Simulation summary

According to LDA, cubic Cd3GeN in Pm-3m has a mean atomic volume of 17.8 Å³/atom.
According to PET-OMAD-S (machine-learned potential), Ta3AlC2 MAX phase ([1-100] axis strained uniaxially by +1.5%) has a mean atomic volume of 13.2 Å³/atom. As measured, unstrained Ta3AlC2 (P63/mmc) has a volume of 13.18 Å³/atom (293 K, diffraction).